DFT results

We ran PBE on AlGaSe3 (No. 161) and found that its ρ_calc is 5.117 g/cm^3, its avg. NN distance rNN is 2.556 angstrom, its lattice parameter along the a axis is 6.522 angstrom, its c lattice constant is 17.64 angstrom and its mean Ga-site bond distance (CN = 6) is 2.633 angstrom.
We ran GFN1-xTB (tight binding) on AlAs3GaIn (No. 156) and found that its bulk modulus is 61 GPa.
We ran PBE on Li2NbO6Ta (No. 146) and found that its calculated E_gap is 3.54 eV.
When PtSi8Ti6Zr (No. 6) (+2.25% uniaxial strain along [001], other dimensions held) is calculated with optB88-vdW, the near-Fermi-level density of states (DOS, window half-width ≈ 0.4 eV) is 0.525 states/eV per atom.
When a sheet of CaH2O2 (-1.5% biaxial strain in its plane) is calculated with PBE, the electron affinity is 1.19 eV.
We ran PBE on AgAuBi2Sr2 (No. 187) and found that its ΔHf is -0.69 eV/atom.
When AgAuGa2O4 (P-6m2) is calculated with MACE-MPA-0 (machine-learned potential), the lowest ω_opt(Γ) (< 0 if imaginary) is 50.18 cm-1.
When BaZnF4 (barium zinc fluoride) (No. 36) is calculated with AM05 (remark: doubtful), the harmonic mean of the directional hole effective masses is 2.696 mₑ.
We ran PBEsol on La2MnS6V (No. 225) (remark: not the ground state) and found that its magnetic moment is 0.51 Bohr magnetons per atom.
When AlInN2Ti4 (No. 187) is calculated with PET-OMAD-S (machine-learned potential), the ΔHf is -1.27 eV/atom.
When FeCl2 (R-3m) (+0.75% biaxial strain in the (0001) plane) is calculated with rev-vdW-DF2, the magnetic moment is 1.33 Bohr magnetons per atom. As measured, unstrained FeCl2 (R-3m) has a saturation moment per atom of 1.467 μB (single crystal, in a saturating field, 4.2 K, saturation magnetisation above the metamagnetic transition).
When GeSi5N8 (Pm) is calculated with r2SCAN, the lattice parameter along the a axis is 7.659 angstrom, the b-axis length is 2.934 angstrom, the c lattice constant is 7.685 angstrom, the ρ_calc is 3.603 g/cm^3, the avg. NN distance rNN is 1.736 angstrom and the lattice parameter β (conventional cell) is 119.8 deg.